Computed values

According to HSE06@PBE, monoclinic HfCl₄ (hafnium tetrachloride) (No. 13) (under +6.75% shear between [010] and [001]) has a calculated direct band gap of 5.399 eV.

According to PET-MAD-S 1.6 (machine-learned potential), trigonal WMoN₂ (No. 156) (biaxially strained by +1.5% in the (0001) plane, cell otherwise fixed) has a strain-induced change in total energy of 9.344 meV atom⁻¹ and an avg. in-plane stress (+ = tension) of 9.616 GPa.

According to SevenNet-l3i5 (machine-learned potential), thiospinel tricobalt tetrasulfide (under +1.2% shear between [110] and [001]) has a strain-induced change in total energy of 0.234 meV atom⁻¹ and a shear stress of 0.438 GPa.

At the MACE-MPA-0 (machine-learned potential) level, trigonal Zr₃Ti₃C₄ (No. 156) shows a mean atomic volume of 14 Å³ per atom.

Experiment gives V3Ga (Pm-3n) at ambient pressure a band gap of 0 eV (a metal, no gap). According to DFT-PBEsol, A15 vanadium-gallium (at a pressure of 4 GPa) has a calculated E_gap of 0.0 eV.

At the GFN1-xTB (tight binding) level, trigonal Ge₃Si (No. 156) (+2.4% [112̄0] uniaxial strain) shows a strain-induced change in total energy of 3.702 meV atom⁻¹ and a uniaxial stress σ (positive in tension) of 2.079 GPa.

At the PW91 level, ZrSi (Fm-3m) (on the lattice of ZrAs) (remark: without LO-TO splitting) shows a highest optical phonon frequency at Γ of 320 cm^-1.

At the PBE0@PBE level, orthorhombic GeSi₂O₆ (No. 21) (biaxially strained by +2.4% in the (100) plane) shows a calculated E_gap of 7.0 eV.

In the lab, GaSb (F-43m) shows a formation enthalpy of -41.8 kJ/mol (298 K). According to PBE+D3(BJ), orthorhombic GaSb (gallium antimonide) (No. 63) has an enthalpy of formation of 0.0 eV per atom.

At the DFT-PBE level, tetragonal YPt₂Ga₂ (No. 139) (biaxially strained by -4.5% in the (110) plane, cell otherwise fixed) shows a DOS near E_F (about ±0.2 eV) of 0.490 states/eV per atom and an avg. in-plane stress (+ = tension) of -17.31 GPa.

At the PBE+D3(BJ) level, W3MoTe8 (Pm) (at 8 GPa) shows a mean atomic volume of 22 Å³ per atom.

At the DFT-PBEsol level, monoclinic PdNi₃Ge₂Si₂ (No. 6) (at a pressure of 7.5 GPa) shows a mean atomic volume of 13 Å³ per atom.

According to PBEsol0, tetragonal SnF₂ (stannous fluoride) (No. 92) (biaxially strained by +1% in the (110) plane) (remark: doubtful: it includes the strain energy of another functional's geometry) has a strain-induced change in total energy of 2.531 meV atom⁻¹.

According to HSE06@PBE, vacancy-ordered double perovskite Rb2SnBr6 (Fm-3m) (at 4 GPa) has a calculated E_gap of 1.7 eV.

When TeO2 (P41212) is measured, the volume is 14.66 Å³/atom (diffraction). According to DFT-PBE, α-TeO2 (P41212) has a mean atomic volume of 16 Å³ per atom.

According to DFT (LDA), GaAl2P3 (Imm2) (on the lattice of GaAl2As3) has a calculated direct band gap of 1.352 eV.